* willemite-II silicon nitride (I-43d, #220): HSE06@PBE calculated band gap 5.56 eV; vs experiment: Si3N4 (amorphous): band gap 5.0 eV (stoichiometric)
* NaGa4 (I4/mmm, #139), (001)-plane biaxial strain: -3.6%, cell clamped out of plane: PBEsol lowest optical phonon at the zone centre (negative if imaginary) 66.92 cm⁻¹
* Hg6SSe2Te3 (P3m1, #156): Stillinger-Weber (force field) shear modulus (Hill average) 16.29 GPa, Young's modulus (Hill average) 43.90 GPa, elastic constant C11 71.04 GPa, elastic constant C12 37.39 GPa, elastic constant C13 34.95 GPa, elastic constant C33 75.84 GPa
* TiFeO3 (R3c, #161), [0001] axis strained uniaxially by +0.8%: PBE lattice constant a 5.101 Å, lattice constant c 13.93 Å, density 4.814 g/cm³, mean distance to the nearest neighbour 1.941 Å, shortest distance from Fe to its first shell of neighbours 2.055 Å, longest distance from Fe to its first shell of neighbours 2.121 Å; vs experiment: unstrained TiFeO3 (LiNbO3-type, R3c): a = 5.124, c = 13.747 Å (hexagonal setting, synchrotron powder XRD); unstrained TiFeO3 (wangdaodeite (LiNbO3 type), R3c): density 4.9 g/cm³
* Sc2InGaN4 (Pmm2), +0.5% biaxial strain in the (001) plane: PBE longest distance from Ga to its first shell of neighbours 2.289 Å, strain normal to the (001) plane -0.267 %
* Fe2PtNi9 (P4/mmm, #123): LDA net moment 0.95 μB/atom
* In2YAlN4 (Pm, #6): GW (G0W0@PBE) calculated smallest direct gap 1.262 eV
* Li2Ca4ZnCd (R-3m), +3% biaxial strain in the (0001) plane: LDA density of states within about 0.2 eV of the Fermi level 0.974 states/eV per atom, energy relative to the unstrained cell 8.986 meV/atom, mean in-plane stress, positive in tension 1.875 GPa
* RuZr3Ni2Si3 (P3m1, #156): r²SCAN+rVV10 (remark: doubtful) density of states within about 0.2 eV of the Fermi level 0.187 states/eV per atom
* CaMnAsBi (I4/mmm, #139), (001)-plane biaxial strain: +4.5%, cell clamped out of plane: PBEsol net moment 0.00 μB/atom
* Y2InN3 (P-3m1, #164): PET-MAD-S 1.6 (machine-learned potential) energy of formation -1.34 eV/atom
* M'-type yttrium tantalate, under biaxial strain of -1.6% in the (001) plane: PET-MAD-S 1.6+D3(BJ) (machine-learned potential) volume 11.9 Å³/atom; vs experiment: unstrained YTaO4 (P2/c): volume 12.21 Å³/atom (diffraction)
* InGa2Al3As6 (P31m, #157): r²SCAN+D3(BJ) energy of formation -0.50 eV/atom
* silicon dioxide (P6222, #180), under biaxial strain of +1.2% in the (10-10) plane: optB88-vdW energy relative to the unstrained cell 2.244 meV/atom, mean in-plane stress, positive in tension 2.149 GPa
* ZrPtP2Cl2 (P2/m, #10): r²SCAN (remark: doubtful) density of states within about 0.2 eV of the Fermi level 0.241 states/eV per atom
* WMoO6 (P4mm, #99): PBEsol volume 13.9 Å³/atom
* PtCo3Sn2Si2 (Pm, #6): PET-OMat-S (machine-learned potential) shear modulus (Hill average) 53.01 GPa, Young's modulus (Hill average) 140.5 GPa, Poisson's ratio (Hill average) 0.325, longitudinal speed of sound in a polycrystal 4.777 km/s, transverse speed of sound in a polycrystal 2.430 km/s, elastic Debye temperature 326.0 K
* Li4In2GaSb (R-3m): MACE-MPA-0 (machine-learned potential) (remark: without LO-TO splitting) top optical phonon 306 cm-1
* La3AgGeS7 (P63, #173), under biaxial strain of +2% in the (0001) plane: r²SCAN hole mass (harmonic mean over directions) 1.208 m_e, energy relative to the unstrained cell 5.703 meV/atom, mean in-plane stress, positive in tension 2.016 GPa
* Zn2HfSnO6 (R3), +0.8% biaxial strain in the (10-10) plane: r²SCAN mean electron mass 0.31 m_e
* Fe2Pt3Ni3 (P4mm, #99), under biaxial strain of +1% in the (001) plane: PBEsol lattice constant a 3.783 Å, lattice constant c 7.078 Å, density 14.31 g/cm³, mean distance to the nearest neighbour 2.517 Å, shortest distance from Ni to its first shell of neighbours 2.452 Å, longest distance from Ni to its first shell of neighbours 2.675 Å
* IrCo (R-3m, #166): PBE (remark: not the ground state) volume 12.9 Å³/atom
* AgCuAl4 (P4/mmm): PBEsol (remark: doubtful: it includes the strain energy of another functional's geometry) energy of formation 0.07 eV/atom
* MgV3Sn (R-3m, #166): PBE energy of formation 0.14 eV/atom